Computed values

Sn2P2Te5 (space group P-3m1) | HSE06 | calculated smallest direct gap: 0.196 eV
Tl2TiBr6 (space group C2/m), lattice parameters set to Tl2ZrBr6 values | MVS | calculated smallest direct gap: 1.785 eV
h-BN (space group P63/mmc), at 2 GPa | HSE06 | calculated smallest direct gap: 5.863 eV; vs observed: BN (hexagonal (h-BN), P63/mmc): smallest direct gap 6.4 eV (film, 300 K, photocurrent spectroscopy)
YAlO3 (space group R-3c), +1.2% (0001) biaxial strain | HSE06 | calculated smallest direct gap: 6.716 eV | energy relative to the unstrained cell: 4.382 meV/atom | mean in-plane stress, positive in tension: 6.037 GPa
La6MoO12 (space group R-3), +1.5% (10-10) biaxial strain | HSE06 | calculated smallest direct gap: 3.774 eV
Cs2Na2Mg4SbAs3 (space group I4mm), -1.2% (001) biaxial strain | HSE06 | calculated smallest direct gap: 1.530 eV
LiHfIrSi (space group F-43m) | GGA-PBEsol | calculated smallest direct gap: 2.321 eV
Tl3Ga3SeS2Te3 (space group P1) | revPBE0 | calculated smallest direct gap: 1.632 eV
TiO2 (space group R3m) | MS2 | calculated smallest direct gap: 1.508 eV; vs observed: TiO2 (anatase, I41/amd): smallest direct gap 3.5 eV
NaAu2AlF6 (space group R-3), lattice parameters set to NaAg2AlF6 values | r²SCAN0 | calculated smallest direct gap: 3.769 eV
CrN2 (space group P6_3/mmc) | HSE06 | calculated smallest direct gap: 0.788 eV
Ba3In4O9 (space group R3) | HSE06 | calculated smallest direct gap: 3.124 eV
SnGe3SeTe3 (space group R3m) | HSE06 | calculated smallest direct gap: 0.585 eV
B7N4As3 (space group I-4m2) | GW (G0W0 from r²SCAN) | calculated smallest direct gap: 0.972 eV
LaAsO4 (space group I4_1/amd), lattice parameters set to InAsO4 values | vdW-DF-cx | calculated smallest direct gap: 4.605 eV
LaPtBiO6 (space group P312) | HISS | calculated smallest direct gap: 4.476 eV | hole mass (harmonic mean over directions): 1.984 m_e | shear modulus (Hill average): 58.76 GPa | Young's modulus (Hill average): 156.1 GPa | elastic constant C11: 265.9 GPa | elastic constant C12: 141.6 GPa
beta-Ga2Se3 (space group Cc), +3% biaxial strain in the (010) plane | LDA | calculated smallest direct gap: 0.925 eV; vs observed: unstrained Ga2Se3 (β, Cc): band gap 1.98 eV (300 K, electrical)
Cu3AsS4 (space group P-43m), -1% [110] uniaxial strain | HSE06 (remark: doubtful) | calculated smallest direct gap: 0.850 eV; vs observed: unstrained Cu3AsS4 (Pmn21): smallest direct gap 1.44 eV (optical and photocurrent spectra)
Rb2Te (space group P4/nmm) | SCAN | calculated smallest direct gap: 2.051 eV
BePb3S2Te2 (space group R3m) | HSEsol | calculated smallest direct gap: 1.182 eV | hole mass (harmonic mean over directions): 0.561 m_e
In3AlP4 (space group I-42m), -2.4% (100) biaxial strain | GGA-PBEsol | calculated smallest direct gap: 1.194 eV; vs observed: In3AlP4 (alloy, P63mc): band gap 2.05 eV (nanostructure, 300 K, cathodoluminescence)
GeSe2 (space group I-42d) | HSE06 | calculated smallest direct gap: 2.784 eV; vs observed: GeSe2 (P21/c): band gap 2.5 eV (crystalline)
Sr4GeTeI2 (space group P2/m), -3% [100] uniaxial strain | r²SCAN-L | calculated smallest direct gap: 0.362 eV
Zn2SeTe (space group P3m1), at 1 GPa | HSE06 | calculated smallest direct gap: 1.487 eV; vs observed: ZnSe0.5Te0.5 (alloy, F-43m) at ambient pressure: band gap 2.3 eV